Y₂ScInN₄ (space group R3m) by HSEsol => theoretical E_gap 1.8 eV
LaAlP₂ (space group P3m1) by GGA-PBEsol => lowest q = 0 optical phonon frequency ν_opt (minus sign if imaginary) 41.11 cm^-1
InTe, free-standing 2D crystal by PBEsol+D3(BJ)+SOC => VBM depth below vacuum 4.9 eV
Ag₃Sb (space group Pmm2) by GGA-PBE => DOS within ~0.2 eV of E_F 0.297 states/eV per atom, average Fermi velocity 9.203 10⁵ m/s
MoWS₄, free-standing 2D crystal, +4.5% uniaxial strain in its plane, at right angles to a shortest lattice vector by PW91 => hole effective mass m_h* harmonically averaged over directions 2.005 m_e
Na3LiS4 (space group P3m1), +1% biaxial strain in the (0001) plane by GGA-PBEsol => energy difference ΔE with respect to the unstrained lattice 0.725 meV atom⁻¹, mean in-plane stress σ_∥ (positive = tensile) 0.776 GPa
BaSrZrTiO₆ (space group F4̄3m), +2% biaxial strain in the (001) plane by r²SCAN => energy difference ΔE with respect to the unstrained lattice 11.18 meV atom⁻¹, mean in-plane stress σ_∥ (positive = tensile) 6.658 GPa
Pd₃PtGe₂Si₂ (space group Pm) by GGA-PBEsol => density of states at the Fermi energy 0.234 states/eV per atom
TaNb2N3 (space group P-3m1), at 2.5 GPa by GGA-PBE => cell volume per atom 11 Å^3/atom
ringwoodite (Mg₂SiO₄) by SevenNet-l3i5 (machine-learned potential) => ΔE (vs. Pnma phase) 70.07 meV atom⁻¹
Mn₂Fe₂PtNi₅ (space group P4mm), -1% uniaxial strain along [001] by r²SCAN+rVV10 => DOS within ~0.2 eV of E_F 0.729 states/eV per atom, spin polarization ratio near the Fermi energy -60.63 %, maximum spin magnetic moment on a single atom 3.662 μB
CuIn₂SbS₂ (space group I4̄m2) by GGA-PBEsol (remark: without LO-TO splitting) => top zone-centre optical mode 285 cm^-1
ZrTa3AlC5 (space group R3m), -2.25% uniaxial strain along [0001] by DFT-LDA => DOS within ~0.2 eV of E_F 0.229 states/eV per atom, energy difference ΔE with respect to the unstrained lattice 8.116 meV atom⁻¹, uniaxial stress (tension positive) -10.54 GPa
GaAlNP (space group P3m1), -2% biaxial strain in the (10-10) plane by r²SCAN+rVV10 => cell volume per atom 15 Å^3/atom
In₃GaN₄ (space group P3m1), -1% biaxial strain in the (0001) plane by GGA-PBE => cell volume per atom 15 Å^3/atom
Li4AgCuP2 (space group R3m) by PET-MAD-S 1.6 (machine-learned potential) => B_0 64 GPa
LaZnSbS (space group P4/nmm) by DFT-LDA => theoretical E_gap 0.0 eV
Hf3TiS4Se4 (space group P3m1) by PBE+D3(BJ) => E_form -1.4 eV/atom
antiferrodistortive SrTiO₃ by GGA-PBE (remark: without LO-TO splitting) => top zone-centre optical mode 790 cm^-1 [observed: SrTiO3 (cubic perovskite, Pm-3m): highest zone-centre phonon = 546 cm⁻¹ (earlier experimental reports)]
Bi₂Se (space group P3̄m1), +2% biaxial strain in the (10-10) plane by GGA-PBE => cell volume per atom 32 Å^3/atom
Mn₃Ni₃O₈ (space group R3̄m) by PBE+U => net magnetic moment μ 1.2 μ_B/atom
WMoTe₄ (space group P6̄m2), +0.5% biaxial strain in the (0001) plane by rev-vdW-DF2 => lattice strain Δd/d_0 of the (0001) planes -0.229 %
Co₂SiGe (space group P4/mmm), -2% uniaxial strain along [110] by DFT-LDA => net magnetic moment μ 0.2 μ_B/atom
Fe₂Pt₂PdNi (space group Cm), +1.2% uniaxial strain along [100] by GGA-PBE => net magnetic moment μ 1.3 μ_B/atom
CuPbF₆ (space group P1̄), +1.5% shear strain between [001] and [100] by GGA-PBEsol => net magnetic moment μ 0.1 μ_B/atom
wurtzite AlAs (space group P63mc) by DFT-LDA => B_0 76 GPa [observed: AlAs (zincblende, F-43m): bulk modulus = 77 GPa]
B2 CuPd, -1% biaxial strain in the (001) plane by AM05 => lowest q = 0 optical phonon frequency ν_opt (minus sign if imaginary) 230.1 cm^-1
TaSSe (space group P6̄m2) by DFT-LDA => DOS within ~0.2 eV of E_F 0.772 states/eV per atom
Ag₂VNbO₆ (space group Fm3̄m), on the lattice of Na2VNbO6 by GGA-PBEsol => mean nearest-neighbor separation 2.040 angstrom, avg. NN distance at the Ag site (12 neighbors) 2.707 angstrom
MoO3 (space group Pm-3m) by GGA-PBE => density 4.304 g/cc, a-axis length 3.815 angstrom, avg. NN distance at the Mo site (6 neighbors) 1.908 angstrom [observed: MoO3 (rhombic, Pnma): density = 4.7 g/cm³]
YGe₂SbTe₅ (space group P3m1) by rev-vdW-DF2 => cell volume per atom 30 Å^3/atom
NiIn₂S₄ thiospinel by AM05 => DOS within ~0.4 eV of E_F 0.668 states/eV per atom, spin polarization ratio near the Fermi energy -29.02 %, maximum spin magnetic moment on a single atom 0.795 μB